DFT results

- L12 PtAu3 (Pm-3m): revPBE (remark: doubtful: the k-mesh, or the interpolation on it, may be too coarse) average DOS within approximately ±0.2 eV of the Fermi level 0.473 states/eV per atom, avg. Fermi velocity v_F 6.654 10⁵ m/s
- Lu4IrAuAg2 (R-3m): vdW-DF-cx average DOS within approximately ±0.2 eV of the Fermi level 0.569 states/eV per atom
- VW2N3 (R32): DFT-PBEsol average DOS within approximately ±0.2 eV of the Fermi level 0.547 states/eV per atom
- Li3Al2Bi2 (C2/m): DFT-PBEsol average DOS within approximately ±0.2 eV of the Fermi level 0.220 states/eV per atom
- zinc-blende GaBi, under uniaxial strain of -1.6% in the [001] direction: DFT-PBEsol (remark: doubtful: the k-mesh, or the interpolation on it, may be too coarse) average DOS within approximately ±0.2 eV of the Fermi level 0.109 states/eV per atom
- Zr3Sn (Fm-3m), +4.5% uniaxial strain along [111]: DFT-PBE average DOS within approximately ±0.2 eV of the Fermi level 1.474 states/eV per atom, avg. Fermi velocity v_F 2.143 10⁵ m/s, E(ε) − E(0) 15.03 meV/atom, longitudinal stress in uniaxial tension (+) or compression (−) 4.645 GPa
- TiNi2AuZn2 (P4mm), (100) in-plane biaxial strain of -0.8%: WC average DOS within approximately ±0.2 eV of the Fermi level 0.736 states/eV per atom
- AlGaNAs (Cm): DFT (r2SCAN) average DOS within approximately ±0.2 eV of the Fermi level 0.106 states/eV per atom
- PdNiSi2 (P4mm): DFT-PBEsol average DOS within approximately ±0.2 eV of the Fermi level 0.284 states/eV per atom, avg. Fermi velocity v_F 6.377 10⁵ m/s
- InGaAsBi (Pmm2): DFT-PBE (remark: doubtful) average DOS within approximately ±0.2 eV of the Fermi level 0.068 states/eV per atom
- CoPt2PdSi4 (Pm), (100) in-plane biaxial strain of +2%: DFT (r2SCAN) average DOS within approximately ±0.2 eV of the Fermi level 0.301 states/eV per atom
- CoNiAl2 (P4/mmm), +2.4% biaxial (100) strain at constant perpendicular cell length: DFT (LDA) average DOS within approximately ±0.2 eV of the Fermi level 0.580 states/eV per atom, avg. Fermi velocity v_F 3.821 10⁵ m/s, E(ε) − E(0) 16.10 meV/atom, average in-plane stress (σ_xx + σ_yy)/2 (tensile > 0) 9.118 GPa
- face-centered cubic Mg: DFT-PBEsol average DOS within approximately ±0.2 eV of the Fermi level 0.464 states/eV per atom, avg. Fermi velocity v_F 11.45 10⁵ m/s, G_H 15.86 GPa, Hill-averaged Young's modulus 41.66 GPa, single-crystal elastic constant C11 47.45 GPa, single-crystal elastic constant C12 32.00 GPa; vs measured: Mg (P63/mmc): shear modulus = 16.2 GPa (polycrystal, drawn, annealed); Mg (hcp, P63/mmc): Young's modulus = 44 GPa
- MoP (P-6m2), (0001) in-plane biaxial strain of -1.5%: DFT-PBE average DOS within approximately ±0.2 eV of the Fermi level 0.374 states/eV per atom, avg. Fermi velocity v_F 6.411 10⁵ m/s, E(ε) − E(0) 8.123 meV/atom, average in-plane stress (σ_xx + σ_yy)/2 (tensile > 0) -5.893 GPa
- CaTi2ZrO6 (Fm-3m): MS2 average DOS within approximately ±0.2 eV of the Fermi level 0.547 states/eV per atom
- Fe2NiPtB4 (Pm), -3% biaxial (001) strain at constant perpendicular cell length: DFT-PBEsol average DOS within approximately ±0.2 eV of the Fermi level 0.361 states/eV per atom, spin polarization near the Fermi level -38.71 %, maximum spin magnetic moment on a single atom 0.463 μB, E(ε) − E(0) 36.74 meV/atom, average in-plane stress (σ_xx + σ_yy)/2 (tensile > 0) -24.96 GPa
- TaMoC2 (P4/mmm): AM05 average DOS within approximately ±0.2 eV of the Fermi level 0.444 states/eV per atom
- SiC (P3m1), 2 GPa: GFN1-xTB (tight binding) (remark: doubtful: it relaxed to a cell whose proportions differ from the given one's by over 8%) average DOS within approximately ±0.2 eV of the Fermi level 0.202 states/eV per atom
- CoPt (Pm-3m), fixed CoTi cell: SCAN average DOS within approximately ±0.2 eV of the Fermi level 2.199 states/eV per atom, avg. Fermi velocity v_F 1.800 10⁵ m/s, spin polarization near the Fermi level -93.15 %, maximum spin magnetic moment on a single atom 2.161 μB; vs measured: unstrained CoPt (P4/mmm): ordered moment = 1.7 μB (powder, for Co, neutron diffraction)
- PdAuSn8 (C222): DFT-PBEsol average DOS within approximately ±0.2 eV of the Fermi level 0.390 states/eV per atom
- SnSi4CGe4 (R3m): DFT-PBE average DOS within approximately ±0.2 eV of the Fermi level 0.117 states/eV per atom
- Ta2W3Re (Cmm2): LAK average DOS within approximately ±0.2 eV of the Fermi level 0.446 states/eV per atom
- ε-Ag3Sn, (010) in-plane biaxial strain of +4.5%: DFT-PBEsol average DOS within approximately ±0.2 eV of the Fermi level 0.289 states/eV per atom, average in-plane stress (σ_xx + σ_yy)/2 (tensile > 0) 5.616 GPa
- Zr2SiGe (Pmn2_1): PBE+rVV10L average DOS within approximately ±0.2 eV of the Fermi level 0.241 states/eV per atom